formula  space group  system  theory  volume per atom [A^3/atom]  experiment
ZrPtSe4  P2/c  +1% biaxial strain parallel to (100)  PET-MAD-S 1.6+D3(BJ) (machine-learned potential)  23.7  -
ZrHfO4  P4/mmm  -  SevenNet-l3i5 (machine-learned potential)  11.1  -
InWAs3  R-3c  -  PBEsol  21.3  -
Sb2As2Se3Te3  Pm  under uniaxial strain of -2.4% in the [100] direction  PET-OMAD-S+D3(BJ) (machine-learned potential)  25.5  -
zinc-blende GaAs  F-43m  -  PBEsol  23.0  volume = 22.59 Å³/atom (diffraction)
SnGe9  Imm2  under uniaxial strain of -0.8% in the [001] direction  LDA  23.6  -
Zr2Ir  I4/mcm  -0.5% biaxial strain parallel to (001)  PBEsol  19.6  -
Y6ZnGaC2  Fm-3m  -  rev-vdW-DF2  22.9  -
B4NPAs2  Pmm2  at p = 3 GPa  PBE+D3(BJ)  13.4  -
Co4GeSi3  R3  at p = 3 GPa  GFN1-xTB (tight binding)  11.4  -
Pt2Ru2GeSi3  Pm  +3% biaxial strain parallel to (001)  PBE  15.3  -
cubic SnO2  Pa-3  -  PET-OMat-S+D3(BJ) (machine-learned potential)  11.4  SnO2 (P42/mnm): volume = 11.91 Å³/atom (diffraction)
Hg3S2Se  Cm  -  Stillinger-Weber (force field)  26.1  -
In4GaPAs4  I4mm  -  PBE  22.5  -
Sn2Ge2SeTe3  Cm  under uniaxial strain of -1.5% in the [001] direction  r2SCAN  29.1  -
HfTaNb2N4  C2/m  under uniaxial strain of +1% in the [100] direction  PET-OMat-S (machine-learned potential)  11.2  -
Co3Ni2Si10  C2/m  -  MACE-MPA-0 (machine-learned potential)  13.1  -
LiCa2Ga  Fm-3m  -  PBE+D3(BJ)  25.1  -
NbCrAlC  P63mc  -  r2SCAN  12.8  -
Cu3Al  P4/mmm  -  PBE  12.6  -
ThCr2Si2-type BaRh2As2  I4/mmm  under uniaxial strain of -1% in the [100] direction  PET-MAD-S 1.6 (machine-learned potential)  21.4  -
TiVO4  P21/c  +0.5% biaxial strain parallel to (001)  LDA  9.8  -
PdIr3GeSi  Pmma  at 12 GPa  PBE  13.9  -
CaMn2Sb2  P-3m1  -  r2SCAN  26.5  -